Computed values

## NbMo3 (Cmmm), +2% uniaxial strain along [010]
PET-OMat-S (machine-learned potential) results
cell volume per atom: 16 A^3/atom

## Cd4SeTe3 (Cm)
bond-order (force field) results
cell volume per atom: 32 A^3/atom

## Al2SeS (P-6m2)
PBE+D3(BJ)+SOC results
theoretical E_g: 1.2 eV

## Bi2Na2S3Se (Imm2), -0.8% uniaxial deformation along [001]
DFT-PBE results
lattice parameter a: 5.731 Å
unit-cell edge length b: 5.799 Å
lattice constant c: 11.85 Å
ρ_calc: 5.389 g/cm³
nearest-neighbor distance averaged over all atoms: 2.835 Å
shortest S–X distance (X in the first shell): 2.794 Å

## LiFe6Ge3Si (R3m), -3.6% uniaxial strain along [0001], other dimensions held
DFT-PBEsol results
net magnetization: 0.8 μB/atom

## WS2, nanosheet, +1.6% in-plane uniaxial strain perpendicular to the shortest lattice vector
DFT-PBE results
theoretical direct gap E_g,dir: 1.740 eV

## LuLa3O4Cl4 (I4mm)
DFT-PBE results
remark: doubtful
harmonic average of the effective mass of holes over crystal directions: 1.059 m_0

## 4H-SnS2, +1.6% biaxial strain parallel to (0001), zero out-of-plane strain
DFT-HSE06 results
theoretical E_g: 1.9 eV
lab value: unstrained SnS2 (4-layer polytype, P63mc): band gap 2.22 eV (optical absorption)

## Ga3AlAs4 (Cc)
PBE+D3(BJ) results
remark: doubtful: it includes the strain energy of another functional's geometry
E_form: -0.3 eV per atom

## Pb2Fe3 (R-3m)
LDA (VWN) results
net magnetization: 1.2 μB/atom

## NiAs-type MgTe (P63/mmc)
GW (G₀W₀@LDA) results
theoretical E_g: 1.4 eV
lab value: MgTe (zincblende, F-43m): band gap 3.4 eV (direct, low temperature)

## MgZnO2 (P3m1)
AM05 results
E_form: -2.0 eV per atom

## Cd4SSe3 (Pm)
DFT-PBEsol results
theoretical direct gap E_g,dir: 0.599 eV

## Ga3AlN3P (P3m1)
DFT-r2SCAN results
average DOS within approximately ±0.2 eV of the Fermi level: 0.055 states/eV per atom

## Bi6YNa (P4/mmm), under 1.5 GPa
RPBE results
average DOS within approximately ±0.2 eV of the Fermi level: 0.468 states/eV per atom

## Al5In2 (I4/mmm)
AM05 results
average DOS within approximately ±0.2 eV of the Fermi level: 0.393 states/eV per atom